Computed values

| formula | symmetry | case | functional | result | measured |
|---|---|---|---|---|---|
| omega-titanium | - | (0001)-plane biaxial strain: -1% | GGA-PBEsol | density of states within about 0.2 eV of the Fermi level 0.952 states/eV per atom; mean Fermi velocity 2.481 10⁵ m/s; Drude plasma energy (mean over directions) 3.535 eV; Drude plasma energy (in the basal plane) 3.546 eV; Drude plasma energy (along c) 3.512 eV; resistivity times mean free path, ρλ (mean over directions) 12.54 10⁻¹⁶ Ω m² | unstrained Ti (P63/mmc): plasma energy 2.52 eV (Drude fit by eye to infrared optical constants) |
| LaIn3 | Pm-3m | uniaxial strain ∥ [110]: +1.5% | PET-OMAD-S (machine-learned potential) | volume 26.1 Å³/atom | - |
| 3C-metallic silver | - | (001)-plane biaxial strain: -1.5% | revPBE | density of states within about 0.2 eV of the Fermi level 0.271 states/eV per atom; mean Fermi velocity 14.14 10⁵ m/s; Drude plasma energy (mean over directions) 9.063 eV; Drude plasma energy (in the basal plane) 9.056 eV; Drude plasma energy (along c) 9.078 eV; resistivity times mean free path, ρλ (mean over directions) 8.716 10⁻¹⁶ Ω m² | unstrained Ag (Fm-3m): plasma energy 8.9 eV (Drude fit to optical data), plasma energy 9.1 eV (300 K, infrared Drude fit) |
| MgCuO2 | P-4m2 | - | MACE-MPA-0 (machine-learned potential) | shear modulus (Hill average) 35.31 GPa; Young's modulus (Hill average) 96.51 GPa; elastic constant C11 229.6 GPa; elastic constant C12 203.0 GPa; elastic constant C13 91.52 GPa; elastic constant C33 93.81 GPa | - |
| CsAu3Te2 | P-3m1 | - | r²SCAN | hole mass (harmonic mean over directions) 0.944 m_e | - |
| NaNbO2 | P6_3/mmc | - | GGA-PBEsol | bulk modulus 159 GPa | - |
| hexagonal niobium diboride | - | (11-20)-plane biaxial strain: -1% | r²SCAN | lowest optical phonon at the zone centre (negative if imaginary) 426.6 cm⁻¹; electron-phonon coupling constant λ 0.768; electrons' mean free path at 300 K 7.378 nm | unstrained NbB2 (P6/mmm): electron–phonon coupling constant 0.36 (polycrystal, by McMillan's formula, McMillan formula from calorimetric Tc and Debye temperature) |
| AlP3N4 | P-43m | - | GGA-PBEsol | volume 11.2 Å³/atom | - |
| In2SbP | P-4m2 | - | PET-OMAD-S (machine-learned potential) | volume 29.7 Å³/atom | - |
| TaMo2CN2 | P3m1 | - | GGA-PBEsol | density 11.13 g/cm³; mean distance to the nearest neighbour 2.171 Å; lattice constant a 2.897 Å; lattice constant c 8.477 Å; mean distance from the Mo site to its 6 nearest neighbours 2.168 Å | - |
| KYS2 | R-3m | - | GGA-PBEsol | calculated band gap 2.17 eV | KYS2 (R-3m): band gap 4.01 eV (doped, band edge in photoluminescence excitation) |
| CuIr | P4/mmm | - | GGA-PBEsol | phonon-limited resistivity at 300 K 14.3 μΩ cm | - |